DFT results

| Formula | Symmetry | System | Method | V/N [Å³/atom] | experiment |
|---|---|---|---|---|---|
| Sn$_2$PtS$_4$Se$_2$ | P3m1, trigonal | at a pressure of 2 GPa | LDA | 20 | - |
| Y2SSe2 | P-6m2 | - | SCAN | 30 | - |
| YRu2P2 | I4/mmm | - | PBEsol | 15 | - |
| WMoSe$_4$ (tungsten molybdenum selenide) | Pmma, orthorhombic | +0.5% (001) biaxial strain | GFN1-xTB (tight binding) | 20 | - |
| Co2Al13Ge | Amm2 | - | PBE | 16 | - |
| Heusler TiFe2Sn | Fm-3m | -0.8% biaxial strain in the (001) plane | PET-OMat-S (machine-learned potential) | 14 | unstrained TiFe2Sn (Fm-3m): volume = 13.96 Å³/atom (diffraction) |
| Ga2AlP3 | C222 | -1.5% biaxial strain in the (010) plane | PBE | 20 | - |
| Co$_6$GeSi$_5$ | Pmm2, orthorhombic | - | SevenNet-l3i5 (machine-learned potential) | 11 | - |
| Y2Zn3Sb4 | P-43m | at 1 GPa | LDA | 30 | - |
| In$_3$AlP$_4$ (indium aluminum phosphide) | P$\bar{4}$m2, tetragonal | - | GFN1-xTB (tight binding) | 25 | - |
| orthorhombic tridymite (SiO$_2$) | C222$_1$, orthorhombic | uniaxial [010] strain of +4.5% | MACE-MPA-0 (machine-learned potential) | 16 | unstrained SiO2 (C2221): volume = 15.08 Å³/atom (diffraction) |
| HfPtSi | Pnma | - | PET-OMAD-S (machine-learned potential) | 16 | volume = 15.91 Å³/atom (diffraction) |